Simulation summary

WPd3In2 (P4/mmm) by LAK → DOS within ~0.2 eV of EF 0.512 states/eV per atom
tin monoarsenide (SnAs) (C2/m) by HSE06+D3(BJ) → calculated bandgap 0.52 eV
Nb2O2IBr3 (P1) by LDA → calculated bandgap 0.72 eV
Ga2S2Te (Cc), [100] axis strained uniaxially by -1.5% by r²SCAN → V/N 25.8 Å^3/atom
manganese aluminum (MnAl) (Pm-3m), (111) biaxial strain, ε = -1% by r²SCAN → a 3.018 angstrom, calculated density 4.950 g/cm³, nearest-neighbor distance averaged over all atoms 2.607 angstrom, minimum first-shell distance around Al 2.607 angstrom, longest Al–neighbour distance in the first coordination sphere 2.633 angstrom, strain along the (111) plane normal 0.128 % [observed: unstrained MnAl (CsCl type, Pm-3m): a = 2.98 Å; unstrained MnAl (τ (L1_0), P4/mmm): density 5.2 g/cm³]
ScNiAl2 (Cmcm) by r²SCAN → bulk resistivity at room temperature 17.1 μΩ-cm
WCu3 (Pm-3m) by r2SCAN+SOC → DOS within ~0.2 eV of EF 1.209 states/eV per atom, maximum site-projected spin moment 0.755 μ_B, largest orbital moment magnitude on any atom 0.028 μ_B
normal spinel magnesium aluminum oxide, [110] axis strained uniaxially by +0.8% by rigid-ion Morse (force field) → V/N 9.4 Å^3/atom [observed: unstrained MgAl2O4 (Fd-3m): volume 9.42 Å³/atom (diffraction)]